First-principles data

orthorhombic BeFeN2 [Pna2_1, #33] / DFT-r2SCAN / volume per atom 8.8 Å³ per atom
RbUS2 [R-3m] / DFT-PBE / max. atomic moment 2.38 Bohr magnetons / saturation magnetization 0.00 T / spin polarization ratio at the Fermi energy (absolute value) 0.0 % / energy by which FM order is favored over the best competing order -1 meV per magnetic atom
Cs2AgBiBr6 [R-3m] / HSEsol / volume per atom 35.9 Å³ per atom
Na4CuP2 [R-3m] / DFT-r2SCAN / max. atomic moment 0.14 Bohr magnetons / saturation magnetization 0.05 T / spin polarization ratio at the Fermi energy (absolute value) 1 % / energy by which FM order is favored over the best competing order 5 meV per magnetic atom
rhombohedral TiVF6 [R-3, #148] / r2SCAN+U / energy by which FM order is favored over the best competing order 9 meV per magnetic atom
orthorhombic LiLa4NiO8 [Cmmm, #65] / r2SCAN+U / heat of formation -3.16 eV atom⁻¹
trigonal NaScF4 [P3, #143] / DFT-r2SCAN / heat of formation -3.82 eV atom⁻¹
ZrPd3 [P63/mmc] / DFT-r2SCAN / volume per atom 16.0 Å³ per atom
hexagonal LaPt2Ge [P6_3/mmc, #194] / r2SCAN+rVV10 / heat of formation -0.95 eV atom⁻¹
YScSi3 [Cmcm] / DFT-r2SCAN / mass density 3.91 g/cm³ / decomposition energy ΔE_d (compound minus competing phases) 29 meV/atom / cohesion energy 5.13 eV atom⁻¹ / density of states at the Fermi energy 0.34 per eV per atom
rhombohedral Sr2CuO2Br [R-3m, #166] / DFT-PBE / volume per atom 22.8 Å³ per atom [observed: volume 22.21 Å³/atom (diffraction)]
tetragonal KBa2Nb3O10 [I-4m2, #119] / PET-MAD, harmonic (on a structure that the potential relaxed and DFT didn't) / frequency of the softest zone-centre optic mode with a machine-learning interatomic potential (negative when imaginary) 40 cm^-1 / MLIP highest zone-center phonon frequency without the non-analytical correction 952 cm^-1 / lowest vibrational wavenumber among modes that double the unit cell (machine-learned force field, negative when imaginary) -22 cm^-1 / imaginary soft-mode frequency from an ML potential (most negative value, 0 if none) -22 cm^-1 / maximum phonon frequency (machine-learning potential) 952 cm^-1
tetragonal CaPt4Be4 [I4/mmm, #139] / DFT-r2SCAN / magnetization M 0.00 μ_B/atom
orthorhombic Gd2MoO6 [Ccce, #68] / r2SCAN+rVV10 / max. atomic moment 6.84 Bohr magnetons / saturation magnetization 0.00 T / energy by which FM order is favored over the best competing order -4 meV per magnetic atom
rhombohedral Rb4BiSbCl12 [R-3, #148] / DFT-HSE06 / calculated minimum vertical gap between the valence and conduction bands 1.33 eV
orthorhombic SrMn3CuAs3 [Pmm2, #25] / DFT-r2SCAN / volume per atom 20.1 Å³ per atom
tetragonal RuIrO4 [I4_1md, #109] / DFT-r2SCAN / max. atomic moment 0.68 Bohr magnetons / saturation magnetization 0.00 T / spin polarization ratio at the Fermi energy (absolute value) 0.0 % / energy by which FM order is favored over the best competing order -34.5 meV per magnetic atom
monoclinic AsCl6 [C2/m, #12] / r2SCAN+D4 / volume per atom 29.5 Å³ per atom
orthorhombic Hg2I3Br [Pmm2, #25], gap: HSE06, wavelength: 589, thickness: 500 / r2SCAN+D3 with independent particles and HSE06's gap, where absorption reaches 1 per μm / absorption onset (α = 1 μm⁻¹) 2.06 eV
Ni2PdBe2 [P4/mmm] / DFT-r2SCAN / mass density 8.00 g/cm³ / cohesion energy 4.57 eV atom⁻¹ / density of states at the Fermi energy 0.49 per eV per atom
Ge4P3H7 [R3] / DFT-r2SCAN / calculated minimum vertical gap between the valence and conduction bands 3.59 eV
D03-ordered Fe3Al / DFT-r2SCAN / volume per atom 12.1 Å³ per atom
tetragonal BaBeZnAs2 [P4/nmm, #129] / DFT-r2SCAN / mass density 5.60 g/cm³ / decomposition energy ΔE_d (compound minus competing phases) 30 meV/atom / cohesion energy 3.39 eV atom⁻¹
triclinic Cr3V16O18F2 [P-1, #2] / r2SCAN+U / max. atomic moment 2.99 Bohr magnetons / saturation magnetization 0.11 T / energy by which FM order is favored over the best competing order -283 meV per magnetic atom